Calculated properties

Zn3As2 in Pn-3m | GGA-PBE | atomic volume 21.2 A^3/atom; vs observed: volume 19.61 Å³/atom (diffraction)
Mg2Pb2Se3Te in P3m1 | PET-MAD-S 1.6 (machine-learned potential) | atomic volume 34.1 A^3/atom
tetragonal Ca₂SnPBr₃ in P4/mmm, +0.75% uniaxial strain along [100] | LDA | average DOS within approximately ±0.2 eV of the Fermi level 0.125 states/eV per atom
trigonal W₄Se₅Te₃ in P3m1 | PET-OMAD-S+D3(BJ) (machine-learned potential) | atomic volume 20.3 A^3/atom
orthorhombic YScNi₂Ga₁₀ in Pmmm | MACE-MPA-0 (machine-learned potential) | lowest Γ-point phonon frequency excluding acoustic modes (imaginary reported as negative) 51.95 cm⁻¹
Hf3ZrO8 in Amm2, +2.25% shear strain between [010] and [100] | GGA-PBEsol | computed VBM–CBM gap 4.28 eV
cubic VRuSi in F-43m | GGA-PBEsol | atomic volume 15.1 A^3/atom
monoclinic In₄Al₂P₅Sb in Pm | SCAN | computed smallest direct gap 0.600 eV